* Mg$_5$Ni [P4/mmm, no. 123]: LDA lowest optical phonon at the zone centre (negative if imaginary) 91.84 cm⁻¹
* niobium arsenide [I4$_1$md, no. 109], +2% biaxial strain in the (110) plane: CHGNet 0.3.0 (machine-learned potential) volume 18.2 Å³/atom; vs experiment: unstrained NbAs (I41md): volume = 17.39 Å³/atom (diffraction)
* Ba$_3$SrI$_4$Br$_4$ [Pm, no. 6]: rev-vdW-DF2 (remark: doubtful: it includes the strain energy of another functional's geometry) energy of formation -2.35 eV/atom
* Cd$_2$MgS$_2$Te [P3m1, no. 156]: HSE06 calculated band gap 1.01 eV
* CaScAs [P4/nmm, no. 129]: PBEsol elastic constant C33 109.8 GPa, elastic constant C44 40.96 GPa, Drude plasma energy (mean over directions) 2.158 eV, Drude plasma energy (in the basal plane) 2.159 eV, Drude plasma energy (along c) 2.155 eV, resistivity times mean free path, ρλ (mean over directions) 23.16 10⁻¹⁶ Ω m²
* potassium hexabromohafnate [C2/m, no. 12], on the lattice of Tl2HfBr6: r2SCAN calculated smallest direct gap 3.697 eV
* KTlSi [P-6m2, no. 187]: PBEsol bulk modulus 26 GPa
* Si$_2$GeSn [Cm, no. 8], -0.5% uniaxial strain along [010]: PET-OMAD-S (machine-learned potential) lowest optical phonon at the zone centre (negative if imaginary) 37.30 cm⁻¹
* In2Ga4PAs5 [P3m1]: WC energy of formation -0.26 eV/atom
* GaAl$_4$N$_2$P$_3$ [I-4m2, no. 119], +1.6% biaxial strain in the (001) plane: PET-OMat-S (machine-learned potential) (remark: without LO-TO splitting) top optical phonon 561 cm-1
* calcium thioaluminate [I422, no. 97]: r2SCAN (remark: doubtful) mean electron mass 0.55 m_e
* rhombohedral barium titanate [R3m, no. 160], +2.25% uniaxial strain along [11-20], other dimensions held: rigid-ion Morse (force field) (remark: doubtful) energy relative to the unstrained cell 5.903 meV/atom, uniaxial stress, positive in tension 6.415 GPa